Nb2Ti (No. 139) was studied in r²SCAN+D3(BJ)-ATM, where its mean atomic volume equals 17.5 Å3/atom.
Re3S5Te (No. 8) was studied in r²SCAN+D3(BJ), where its mean atomic volume equals 18.8 Å3/atom.
In the lab, unstrained AlSb (F-43m) shows a volume of 28.86 Å³/atom (diffraction). AlSb (F-43m) (-2% biaxial strain in the (111) plane) was studied in DFT-r2SCAN, where its mean atomic volume equals 28.7 Å3/atom.
LiNbO3-type zinc metastannate (+1.5% uniaxial strain along [0001]) was studied in DFT-r2SCAN, where its mean atomic volume equals 11.3 Å3/atom.
H5NCl2 (No. 44) was studied in r²SCAN+D3(BJ), where its mean atomic volume equals 13.6 Å3/atom.
In4N3As (No. 25) was studied in MS0, where its mean atomic volume equals 18.3 Å3/atom.
Ti6CO2 (No. 162) was studied in DFT-PBEsol, where its mean atomic volume equals 12.1 Å3/atom.
Within optB88-vdW, ZrScY (No. 107) is found to have a mean atomic volume of 25.8 Å3/atom.
W3Te (No. 223) was studied in DFT-PBEsol, where its mean atomic volume equals 16.7 Å3/atom.
AlIrOsTi (No. 216) was studied in PET-OMAD-S+D3(BJ) (machine-learned potential), where its mean atomic volume equals 13.5 Å3/atom.
Within DFT-HSE06, AlNiTa (No. 74) is found to have a mean atomic volume of 13.8 Å3/atom.
Within MACE-MPA-0 (machine-learned potential), RuLaSrBaO6 (No. 146) (remark: not the ground state) is found to have a mean atomic volume of 15.7 Å3/atom.
AlIn4AgSe8 (No. 111) was studied in DFT (LDA), where its mean atomic volume equals 26.5 Å3/atom.
CoNi2Ag (R-3m) was studied in PET-OMat-S (machine-learned potential), where its mean atomic volume equals 12.6 Å3/atom.
Within PET-OMat-S (machine-learned potential), Hf2NbInC (P4/mmm) is found to have a mean atomic volume of 17.9 Å3/atom.
GaIn2N3 (No. 36) was studied in GFN1-xTB (tight binding), where its mean atomic volume equals 15.7 Å3/atom.
AgCuMo6 (No. 200) was studied in BEEF-vdW, where its mean atomic volume equals 15.6 Å3/atom.
Within MS0, ordered Al0.75In0.25Te (No. 121) is found to have a mean atomic volume of 28.1 Å3/atom.
Within r²SCAN-L, PtCo3Si8 (No. 221) is found to have a mean atomic volume of 13.4 Å3/atom.
Zn2Cd4SeTe5 (P3m1) (+1.5% biaxial strain in the (0001) plane) was studied in DFT-r2SCAN, where its mean atomic volume equals 32.5 Å3/atom.
Within PET-OMat-S+D3(BJ) (machine-learned potential), SnThLi2Se4 (No. 10) (-3% biaxial strain in the (001) plane) is found to have a mean atomic volume of 22.8 Å3/atom.
Experimentally, unstrained Mg2GeO4 (Fd-3m) has a volume of 10.01 Å³/atom (diffraction). Within vdW-DF2, spinel magnesium orthogermanate (+3% uniaxial strain along [001]) is found to have a mean atomic volume of 10.9 Å3/atom.
Within DFT-HSE06, TiNiCuAl (F-43m) (at 12 GPa) is found to have a mean atomic volume of 12.1 Å3/atom.
Sc4N2O3 (No. 12) was studied in SevenNet-l3i5 (machine-learned potential), where its mean atomic volume equals 12.6 Å3/atom.
Experiment gives unstrained SiC (R3m) a volume of 10.35 Å³/atom (diffraction). silicon carbide (SiC) (No. 12) (-1.2% uniaxial strain along [100]) was studied in DFT-HSE06, where its mean atomic volume equals 10.6 Å3/atom.
pentacopper silicide (Cu5Si) (No. 189) was studied in mBEEF, where its mean atomic volume equals 11.4 Å3/atom.
Within DFT-r2SCAN, Cu2MgS2 (No. 164) is found to have a mean atomic volume of 15.5 Å3/atom.
Within DFT-r2SCAN, Cd4SSe2Te (No. 123) is found to have a mean atomic volume of 23.7 Å3/atom.
Experiment gives LiPd (Pm-3m) a volume of 13.31 Å³/atom (diffraction). Within DFT-PBEsol, B2 LiPd is found to have a mean atomic volume of 12.7 Å3/atom.
Experiment gives GeO2 (P42/mnm) a volume of 9.26 Å³/atom (diffraction). Within LAK, alpha-PbO2-type germania is found to have a mean atomic volume of 9.3 Å3/atom.
Within SevenNet-0 (machine-learned potential), Ge4S5O3 (P1) is found to have a mean atomic volume of 21.5 Å3/atom.
Within rev-vdW-DF2, InLuY2Mg2 (No. 164) (+0.75% biaxial strain in the (0001) plane) is found to have a mean atomic volume of 26.4 Å3/atom.